Compound & Space group & Case & Functional & Remark & Result & lab value \\
\hline
CaV2O5 & Cmcm & - & r2SCAN & doubtful & hole mass (harmonic mean over directions) 5.859 m_e & - \\
Y$_{4}$TaN$_{5}$ (yttrium tantalum nitride) & #79 & (110) slab, t$_{film}$ = 21.1 Å & r2SCAN & - & mean distance to the nearest neighbour 2.219 Å; distance between the film's outermost nuclei 20.01 Å; shortest distance between two atoms 1.985 Å & - \\
Al6PAs5 & C222 & Sb substituting for As (site 1 of 3), 1 in 10 & r2SCAN & - & substitution energy 1.01 eV & - \\
GaAl$_{3}$N$_{4}$ (gallium aluminum nitride) & #160 & As-on-N substitution ($\mathrm{As_{N}}$) (site 6 of 8), 4.17% As doping & PBEsol & - & computed widest gap near the Fermi level 1.929 eV; computed gap between filled and empty levels 1.929 eV & Al0.75Ga0.25N (alloy, wurtzite, P63mc): band gap = 5.25 eV (film, 300 K, deep-UV photoluminescence) \\